Calculated properties

## tetragonal Ti3RhZn2 (P4mm)
PBEsol results
bulk resistivity × MFP, basal plane: 12.35 10⁻¹⁶ Ω m²
ρλ along the c-axis: 70.54 10⁻¹⁶ Ω m²
Poisson's ratio from the Hill-averaged bulk and shear moduli: 0.327

## tetragonal YGe2TaO8 (I-4m2), constrained to the ScGe2TaO8 lattice
HSE06 results
calculated E_gap: 5.44 eV

## monoclinic PbSn5Se6 (C2/m)
HSE06 results
formation energy from the elements: -0.43 eV per atom

## GaPbIO6 (P312)
r2SCAN results
remark: without LO-TO splitting
highest optical phonon frequency at Γ: 695 cm^-1

## cubic Ba2RuInO6 (Fm-3m)
HSE06 results
remark: not the ground state
harmonic average of the effective mass of holes over crystal directions: 2.213 m_e
Hill shear modulus: 86.68 GPa
Hill-averaged Young's modulus: 219.8 GPa
single-crystal elastic constant C11: 276.9 GPa
single-crystal elastic constant C12: 98.09 GPa
single-crystal elastic constant C44: 84.91 GPa

## KCoTe2 (R3m), on the lattice of KCoSe2
HSE06 results
remark: without LO-TO splitting
highest optical phonon frequency at Γ: 312 cm^-1

## hexagonal N (P6_3/mmc)
rev-vdW-DF2 results
calculated E_gap: 6.86 eV
lab value: N2 (Pa-3): optical gap 8.5 eV (film, 6 K, VUV absorption)

## rhombohedral Bi4Se3 (R-3m)
MACE-MPA-0+D3(BJ) (machine-learned potential) results
average volume per atom: 30.2 Å³ per atom